[DFT-r2SCAN] Co2NiSi3, film with its surfaces parallel to the (11-20) planes, about 8 Å thick ({110} on the underlying cubic axes), with Pd for the outermost Co: electron work function = 4.77 eV
[DFT-PBEsol] Ag2RuBr6, neutral vacant Ru site in a sheet, 36-atom cell: electron work function = 6.11 eV
[DFT (LDA)] TiCoGe (Pnma), (100) surface, 6.1 Å film: electron work function = 3.24 eV
[DFT-HSE06] Hf4GeC2Bi (P-6m2, no. 187), (11-20) surface plane, 5.0 Å film: electron work function = 3.68 eV
[DFT-PBEsol] SnCdSe2 (P4/mmm), (110) surface, 8.7 Å film: electron work function = 4.21 eV
[rMS-RPBEl] TiCrMnAl (F-43m, no. 216), (110) surface plane, 4.2 Å film (remark: doubtful): electron work function = 4.02 eV
[r2SCAN+D3(BJ)] Ca6O5F (C2/m), (010) surface, 10.1 Å film: electron work function = 3.04 eV
[v2-sregTM] BaAuIn3 (I4mm, no. 107), (100) surface plane, 7.1 Å film: electron work function = 3.62 eV
[r2SCAN+D3(BJ)] ScPdIn2 (C2/m, no. 12), (110) surface plane, 4.5 Å film: electron work function = 4.02 eV
[BEEF-vdW] Ti2Ru (Cmcm, no. 63), (010) surface plane, 13.2 Å film: electron work function = 4.53 eV
[HISS] NbCo (Pnma, no. 62), (001) surface plane, 10.0 Å film: electron work function = 3.94 eV
[DFT-PBEsol] TiPd, (010) film, about 11 Å thick (on the ordered crystal's own axes), with Ni for the outermost Pd: electron work function = 4.12 eV
[DFT-r2SCAN] V3W (Fm-3m, no. 225), (110) surface plane, 10.6 Å film: electron work function = 4.85 eV
[r2SCAN+SOC] Ag5SnSe6 (C2/m, no. 12), (010) surface plane, 11.6 Å film: electron work function = 5.03 eV
[DFT-PBEsol] Ni3Ti-type TiPt3, (0001) surface plane, 6.7 Å film: electron work function = 5.28 eV [experiment: TiPt3 (Pm-3m): work function 5.02 eV (single crystal, (111) face, ultraviolet photoelectron spectroscopy)]
[DFT-r2SCAN] MgScRhPt (F-43m), (110) surface, 4.5 Å film (remark: doubtful): electron work function = 4.01 eV
[r2SCAN+SOC] Nb5In (P4/mmm), (101) surface, 9.6 Å film: electron work function = 3.56 eV
[DFT-HSE06] SrAgIn2 (R-3m, no. 166), (11-20) surface plane, 7.0 Å film: electron work function = 3.56 eV
[DFT-r2SCAN] Ag7Cu2 (P-1, no. 2), (100) surface plane, 9.3 Å film: electron work function = 4.11 eV
[r2SCAN+rVV10] Ta2Fe3Ga (P63/mmc), (10-10) surface, 12.5 Å film: electron work function = 4.46 eV
[DFT-r2SCAN] RuZn3 (I4/mmm, no. 139), (100) surface plane, 7.4 Å film: electron work function = 4.29 eV
[r2SCAN+SOC] Y3AsS2 (P-3m1, no. 164), (11-20) surface plane, 9.8 Å film: electron work function = 2.84 eV
[DFT-r2SCAN] CoPdSb2 (P-3m1, no. 164), (10-10) surface plane, 6.8 Å film: electron work function = 4.65 eV
[DFT-r2SCAN] CaIrPtSi2 (P4/nmm, no. 129), (100) surface plane, 4.1 Å film: electron work function = 4.11 eV